[HSE06] Mg2HfZr7Zn2 (I4mm, tetragonal), +3% uniaxial strain along [001]: computed band gap = 0.0 eV
[WC] RbMg4P2As (P4/mmm) (remark: doubtful: it includes the strain energy of another functional's geometry): formation energy = -0.6 eV per atom
[GGA-PBEsol] Ca2AuZn3 (R-3m, rhombohedral): computed band gap = 0.0 eV
[HSE06] Ag8CuNi (Cmmm, orthorhombic), +1.5% biaxial strain in the (001) plane: computed band gap = 0.0 eV
[GGA-PBEsol] KAgF6 (R-3m, rhombohedral): computed smallest direct gap = 1.441 eV
[HSE06] Al2PAsO8 (Cmmm), +2.4% shear strain between [001] and [100]: computed band gap = 4.1 eV
[MS0] LaAuOS (Cmme): formation energy = -2.1 eV per atom
[HSE06] BaCuBSe3 (C2/m, monoclinic): formation energy = -0.9 eV per atom
[PET-MAD-S 1.6 (machine-learned potential)] NbMo5PtCu (Pmm2): bulk modulus = 202 GPa
[r²SCAN] Sc3Cu2Zn (P4/mmm, tetragonal), -1% uniaxial strain along [110]: lowest optical phonon at the zone centre (negative if imaginary) = 102.8 cm⁻¹
[r²SCAN] Sc3Hf2AlRh6 (Immm), -2.4% biaxial strain in the (010) plane: lattice constant a = 4.437 Å, lattice constant b = 6.618 Å, lattice constant c = 13.28 Å, density = 9.675 g/cm³, mean distance to the nearest neighbour = 2.729 Å, shortest distance from Al to its first shell of neighbours = 2.750 Å
[r²SCAN] LaCuGa2Al (Imm2): density of states within about 0.2 eV of the Fermi level = 0.258 states/eV per atom, Drude plasma energy (mean over directions) = 4.464 eV, resistivity times mean free path, ρλ (mean over directions) = 18.89 10⁻¹⁶ Ω m²
[LDA] ZrSnS4 (P-3m1, trigonal), 1 + 1 superlattice: volume = 21 Å³ per atom
[HSE06] Eu3Bi2 (P-3m1, trigonal) (remark: doubtful): computed band gap = 0.3 eV
[PET-OMAD-S (machine-learned potential)] Sc2MoAl2Ga (C2/m): transverse speed of sound in a polycrystal = 3.286 km/s, elastic Debye temperature = 419.9 K
[rigid-ion Morse (force field)] ZnO, +1% uniaxial strain along [1-100], other dimensions held (remark: without LO-TO splitting): highest zone-center phonon frequency = 648 cm⁻¹ [lab value: unstrained ZnO (P63mc): highest zone-centre phonon 551.7 cm⁻¹ (single crystal, 10 K, inelastic neutron scattering)]